{"formula": "monoclinic AlFeBi₂O₆", "sg": "#12", "xc": "TPSS", "density of electronic states g(E) within roughly 0.2 eV on either side of the Fermi level [states/eV per atom]": 0.277, "spin polarization near the Fermi level [%]": -60.42}
{"formula": "BaZrIn6", "sg": "P4/mmm", "case": "-1% uniaxial strain along [001]", "xc": "revPBE", "density of electronic states g(E) within roughly 0.2 eV on either side of the Fermi level [states/eV per atom]": 0.573, "strain-induced change in total energy [meV atom⁻¹]": 0.489, "uniaxial stress σ (positive in tension) [GPa]": -0.475}
{"formula": "monoclinic Sb₂S₃", "sg": "#12", "case": "at 2 GPa", "xc": "PBE+D3(BJ)", "V/N [A^3/atom]": 22, "experiment": "Sb2S3 (Pnma) at ambient pressure: volume = 24.22 Å³/atom (128 K, diffraction)"}
{"formula": "orthorhombic Ni₉PtFeMn", "sg": "#38", "case": "+2.4% biaxial strain in the (001) plane", "xc": "PBEsol", "largest single-site spin moment (m_max) [μ_B]": 3.310, "average in-plane stress (σxx + σyy)/2 (tensile > 0) [GPa]": 8.884}
{"formula": "orthorhombic Ti₂TaBa₃O₉", "sg": "#65", "xc": "SevenNet-l3i5 (machine-learned potential)", "remark": "without LO-TO splitting", "top zone-centre optical mode [cm-1]": 604}
{"formula": "Co2Ag2Al3", "sg": "Cm", "xc": "PBE", "unit cell dimension a [angstrom]": 11.47, "lattice constant b [angstrom]": 2.849, "c-axis length [angstrom]": 6.810, "density [g/cc]": 6.681, "average nearest-neighbour interatomic distance [angstrom]": 2.486, "cell angle beta (conventional cell) [deg]": 112.2}
{"formula": "Ge3Sn3N8", "sg": "R3", "xc": "PBEsol", "theoretical energy band gap [eV]": 0.6}
{"formula": "SnGeTe2", "sg": "Pmn21", "case": "+0.8% biaxial strain in the (010) plane", "xc": "optB88-vdW", "strain-induced change in total energy [meV atom⁻¹]": 0.785, "average in-plane stress (σxx + σyy)/2 (tensile > 0) [GPa]": 0.510}